SnHg3ZnS5 (space group R3m); hybrid DFT (HSE06); computed band gap 0.86 eV
Ca3N2 (space group C2/m); HSEsol; computed band gap 2.47 eV [lab value: Ca3N2 (α, anti-bixbyite, Ia-3): band gap 1.55 eV]
wurtz-stannite AgCd2GaSe4; hybrid DFT (HSE06); computed band gap 1.50 eV [lab value: band gap 1.7 eV (293 K, optical absorption edge)]
PbGe3Si (space group Imm2), uniaxial strain ε = +1.5% along [010]; DFT (r2SCAN); computed band gap 0.00 eV
SrCa4S5 (space group C2/m); DFT (r2SCAN); computed band gap 2.82 eV
Hf2Zr2CN3 (space group P3m1); HISS; computed band gap 0.00 eV
CaAuAlSi2 (space group I-4m2); hybrid DFT (HSE06); computed band gap 0.00 eV
rutile SnO2, -4.5% strain along [110], no Poisson relaxation; GLLB-SC; computed band gap 3.69 eV [lab value: SnO2 (P42/mnm): band gap 3.6 eV (n-type)]
SrSiP2 (space group I-42d); hybrid DFT (HSE06); computed band gap 1.96 eV
ZrTiSe2Te2 (space group P3m1), uniaxial strain ε = -0.5% along [11-20]; r2SCAN+rVV10; computed band gap 0.00 eV
MgZn2O3 (space group I4/mmm), +1.5% biaxial strain in the (001) plane; DD-RSH-CAM; computed band gap 4.59 eV [lab value: MgZn2O3 (alloy, P63mc): band gap 3.99 eV (film, optical transmission)]
NbPdGe (space group P-62m); DFT-PBEsol; computed band gap 0.00 eV
Cu2MnSiSe2Te2 (space group Fmm2); GW (G₀W₀@HSE06); computed band gap 1.39 eV
Nb2Ta2CN2 (space group Imm2); r2SCAN+SOC; computed band gap 0.00 eV
YAlO2S (space group P4mm); rev-vdW-DF2; computed band gap 3.44 eV
GeZr2S3Se3 (space group P3m1); hybrid DFT (HSE06); computed band gap 0.52 eV
MgHfAs2 (space group R-3m); DFT-PBEsol; computed band gap 0.00 eV
NiPd (space group R-3m), in the NiCu lattice; hybrid DFT (HSE06); computed band gap 0.00 eV
In2SSeTe (space group P21/m); HSE06+D3(BJ); computed band gap 0.55 eV
Nb2TiMo (space group F-43m); hybrid DFT (HSE06); computed band gap 0.00 eV
Se (space group C2/m), at 2 GPa; MS2 (remark: doubtful: the gap is so narrow that the bands may be crossed or inverted); computed band gap 0.07 eV [lab value: Se (grey selenium) at ambient pressure: band gap 1.8 eV (300 K)]
ordered Mg0.5Zn0.5O (space group C2/m), P = 10 GPa; TASK; computed band gap 4.28 eV [lab value: Mg0.5Zn0.5O (alloy, P63mc): band gap 4.5 eV (film)]
NH4I (space group Imm2), on the lattice of NH4At; hybrid DFT (HSE06) (remark: doubtful: the pseudopotential, basis or grid may have caused an error); computed band gap 7.84 eV
TiS3 (space group Cmcm), -1.5% biaxial strain in the (010) plane; HSEsol; computed band gap 0.88 eV [lab value: unstrained TiS3 (P21/m): band gap 1.3 eV]